Calculated properties

Calculations on Cd2SeTe [R3m] with bond-order (force field) yield a V/N of 30.7 Å³ per atom.
Calculations on Ga₂AlAs₃ [P3m1, no. 156] with PBEsol+D3 yield a hole effective mass (harmonic mean over directions) of 0.127 m0, a G_VRH of 41.52 GPa, an E_Hill of 104.6 GPa, a C11 of 135.9 GPa and a C12 of 45.05 GPa.
With DFT (LDA), we obtain for In2CS [P3m1] a frequency of the lowest Γ-point optical mode (negative values denote imaginary frequencies) of 65.78 cm⁻¹.
Calculations on Pb6O [P-31c] (-3% biaxial strain in the (0001) plane) with DFT (PBE) (remark: doubtful) yield an E_strain of 6.351 meV per atom.
With DFT (LDA), we obtain for ordered Sn₀.₅Si₀.₅O₂ [P6̄m2, no. 187] a calculated E_g of 2.89 eV.
With DFT (PBEsol), we obtain for h-ScN [P6₃/mmc, no. 194] (uniaxial strain ∥ [0001]: -3%) (remark: without LO-TO splitting) a highest phonon wavenumber at q = 0 (without LO–TO splitting) of 544 cm⁻¹. When ScN (Fm-3m) is measured, the highest zone-centre phonon is 340.7 cm⁻¹ (film, spectroscopic ellipsometry).
Calculations on Sr₂N [R3̄m, no. 166] with revPBE yield a density of states N(E) averaged over approximately E_F ± 0.2 eV of 0.318 states/eV per atom and an average electron speed at the Fermi level of 4.719 10⁵ m/s.
With MACE-MPA-0 (machine-learned potential), we obtain for VTaC₂ [P2/m, no. 10] a bulk modulus of 304 GPa.
With DFT (PBEsol), we obtain for t-HfO₂ (uniaxial strain ∥ [001]: +2%) a V/N of 11.0 Å³ per atom. As measured, unstrained HfO2 (P21/c) has a volume of 11.53 Å³/atom (diffraction).
With revTPSS, we obtain for hexagonal FeSe [P63/mmc] (+1.5% biaxial strain in the (0001) plane, other dimensions held) a density of states N(E) averaged over approximately E_F ± 0.2 eV of 0.986 states/eV per atom, an average electron speed at the Fermi level of 3.179 10⁵ m/s, a spin polarization P close to the Fermi level of -42.64 % and a largest single-site spin moment (m_max) of 2.547 Bohr magnetons.
Calculations on ordered SnS₀.₂₅Se₀.₂₅Te₀.₅ [P2/m, no. 10] with PET-OMAD-S (machine-learned potential) yield a V/N of 27.9 Å³ per atom.
Calculations on ZrPtS₄ [P2/m, no. 10] (-3% equibiaxial strain in (100)) with DFT (LDA) yield a calculated E_g of 0.18 eV.
With EAM (force field), we obtain for Ta₂Mo₃Co₃ [Amm2, no. 38] (under 5 GPa pressure) a V/N of 14.2 Å³ per atom.
Calculations on a sheet of WS2 (-1% biaxial strain in its plane) with GFN1-xTB (tight binding) (remark: without LO-TO splitting) yield a highest phonon wavenumber at q = 0 (without LO–TO splitting) of 456 cm⁻¹.
Calculations on Ge4Si3 [R3m] (-1.2% biaxial strain in the (0001) plane) with DFT (PBEsol) (remark: doubtful: the gap is so narrow that the bands may be inverted) yield a hole effective mass (harmonic mean over directions) of 0.130 m0.
Calculations on rock-salt TiN [Fm3̄m, no. 225] with DFT (LDA) (remark: without LO-TO splitting) yield a highest phonon wavenumber at q = 0 (without LO–TO splitting) of 554 cm⁻¹.
With DFT (PBE), we obtain for ordered GaAl₀.₅In₀.₅O₃ [R3, no. 146] a G_VRH of 85.82 GPa, an E_Hill of 223.0 GPa, a C11 of 341.6 GPa, a C12 of 153.9 GPa and a C13 of 101.4 GPa.
Calculations on MgCdZnTe₃ [P3m1, no. 156] with DFT (PBE) yield a frequency of the lowest Γ-point optical mode (negative values denote imaginary frequencies) of 28.97 cm⁻¹.
Calculations on TiSiC2 [Cm] (at 6 GPa) with DFT (PBE) yield a unit-cell edge length a of 36.47 angstrom, a b of 3.176 angstrom, a c-axis lattice parameter of 5.549 angstrom, a mass per unit volume of 3.619 g/cc, an average nearest-neighbour interatomic distance of 1.912 angstrom and a minimum first-shell distance around Ti of 1.963 angstrom.
With DFT (PBEsol), we obtain for Pt3LiPd [P2/m] an enthalpy of formation of -0.30 eV atom⁻¹.
With PET-OMAD-S (machine-learned potential), we obtain for HfTi3Si4 [Pmc21] an enthalpy of formation of -0.85 eV atom⁻¹.
Calculations on Pb4C3Ge [P-4m2] (at 4 GPa) with DFT (r2SCAN) yield a unit-cell edge length a of 3.811 angstrom, a c-axis lattice parameter of 11.43 angstrom, a mass per unit volume of 9.379 g/cc, an average nearest-neighbour interatomic distance of 2.340 angstrom, a minimum first-shell distance around Ge of 2.661 angstrom and a maximum distance from Ge to its first-shell neighbors of 2.661 angstrom.
With DFT (PBEsol), we obtain for SbBN₂ [P3m1, no. 156] (under 4 GPa pressure) a unit-cell edge length a of 2.858 angstrom, a c-axis lattice parameter of 5.776 angstrom, a mass per unit volume of 6.526 g/cc, an average nearest-neighbour interatomic distance of 1.722 angstrom and a mean Sb-site bond distance (CN = 4) of 2.220 angstrom.
Calculations on Ta₂NbC₃ [Immm, no. 71] with DFT (PBEsol) yield a mass per unit volume of 12.38 g/cc, an average nearest-neighbour interatomic distance of 2.215 angstrom, a unit-cell edge length a of 3.142 angstrom, a b of 4.444 angstrom, a c-axis lattice parameter of 9.429 angstrom and a mean Nb-site bond distance (CN = 6) of 2.233 angstrom.